DFT results

Q: What does r2SCAN meta-GGA give for RbMgInTe₂ (space group Cmme) (same cell size and shape as RbMgAuTe₂)?
A: The electronic density of states near the Fermi level (within about 0.2 eV) is 0.354 states/eV per atom.

Q: What does DFT-LDA give for K₄HgP₂ (space group R3̄m) (+1% biaxial strain parallel to (112̄0), zero out-of-plane strain)?
A: The strain-induced change in total energy is 1.052 meV atom⁻¹ and the avg. in-plane stress (+ = tension) is 0.498 GPa.

Task: estimate the MS-PBEl result for Zr₆IrSb₂ (space group P6̄2m) (remark: doubtful: it includes the strain energy of another functional's geometry).
Answer: E_f -0.77 eV/atom

Task: estimate the DFT-LDA result for NbMnNiAl (space group F-43m) (on the lattice of NbMnIrAl).
Answer: electronic density of states near the Fermi level (within about 0.2 eV) 0.873 states/eV per atom, average electron speed at the Fermi level 2.651 10⁵ m/s and maximum site-projected spin moment 0.000 μB

Q: What does DFT-LDA give for VRh₃ (space group Pm3̄m) ((111) plane strained biaxially by +0.8%)?
A: The electronic density of states near the Fermi level (within about 0.2 eV) is 0.586 states/eV per atom, the average electron speed at the Fermi level is 4.934 10⁵ m/s, the strain-induced change in total energy is 3.421 meV atom⁻¹ and the avg. in-plane stress (+ = tension) is 5.255 GPa.

Q: What does r2SCAN meta-GGA give for ordered PbS₀.₅Te₀.₅ (space group C2/m)?
A: The theoretical electronic band gap is 0.89 eV.

Task: estimate the DFT (PBEsol) result for Si4Ge7C5 (space group Pm).
Answer: E_f 0.51 eV/atom

Task: estimate the PET-OMat-S (machine-learned potential) result for Ir₂Co₂NiAl₅ (space group C2/m).
Answer: frequency of the lowest Γ-point optical mode (negative values denote imaginary frequencies) 125.8 cm^-1

Q: What does CHGNet 0.3.0 (machine-learned potential) give for anti-CdI2-type dititanium monoxide (under uniaxial strain of -2% in the [11̄00] direction)?
A: The strain-induced change in total energy is 1.051 meV atom⁻¹ and the stress along the uniaxial loading direction (positive for tension) is -1.558 GPa.

Q: What does vdW-DF2 give for ordered LaP₀.₈Sb₀.₂ (space group R3̄m)?
A: The electronic density of states near the Fermi level (within about 0.2 eV) is 0.171 states/eV per atom.

Task: estimate the DFT (PBEsol) result for Mg₂LaSmCu₄ (space group P6̄m2) (under uniaxial strain of +1% in the [0001] direction).
Answer: volume 19.6 Å^3/atom

Task: estimate the DFT (PBEsol) result for ζ-Ta₄C₃.
Answer: bulk elastic modulus 304 GPa

Task: estimate the r2SCAN meta-GGA result for In₂Au₄BiSb (space group Amm2) (under uniaxial strain of +0.8% in the [010] direction).
Answer: volume 22.5 Å^3/atom

Q: What does DFT (PBEsol) give for AgCu₃ (space group P4/nmm) (remark: doubtful: two programs disagree under PBEsol)?
A: The refractive index n (λ = 193 nm) is 1.042.

Task: estimate the DFT (PBEsol) result for Mn5In (space group Cmmm) (-1% uniaxial strain along [010]).
Answer: magnetization M 0.54 Bohr magnetons per atom

Q: What does r2SCAN meta-GGA give for SrCaPb (space group Pnma) (sheared by +3.6% between the [010] and [001] axes)?
A: The effective mass of electrons is 0.26 m0.

Q: What does WC give for TaPt₃ (space group Pm3̄m)?
A: The volume is 15.5 Å^3/atom.
Experimentally, TaPt3 (Pmmn) has a volume of 15.39 Å³/atom (diffraction).

Task: estimate the HSE06 hybrid DFT result for Ca2Ga2O5 (space group Ima2) (+2.4% uniaxial strain along [010], other dimensions held).
Answer: theoretical electronic band gap 3.69 eV

Task: estimate the BEEF-vdW result for α-cristobalite GeO2 (space group P41212).
Answer: volume 15.5 Å^3/atom
Experimentally, GeO2 (P42/mnm) has a volume of 9.26 Å³/atom (diffraction).

Q: What does mBEEF give for TiTa2Fe3 (space group P4/mmm) (remark: doubtful)?
A: The volume is 13.7 Å^3/atom.

Task: estimate the rVV10 result for Cu₂RhI₆ (space group R3̄).
Answer: bulk elastic modulus 27 GPa

Task: estimate the DFT (PBEsol) result for Tl₂SeCl₄Br₂ (space group I4/mmm) ((001) plane strained biaxially by +3%).
Answer: volume 27.8 Å^3/atom

Q: What does LAK give for VNbO4 (space group I-4m2)?
A: The electronic density of states near the Fermi level (within about 0.2 eV) is 0.183 states/eV per atom, the spin polarisation in the vicinity of the Fermi level is 85.74 % and the maximum site-projected spin moment is 1.816 μB.

Task: estimate the SevenNet-l3i5 (machine-learned potential) result for Bi3RuAl2O9 (space group P-3m1).
Answer: frequency of the lowest Γ-point optical mode (negative values denote imaginary frequencies) -208.1 cm^-1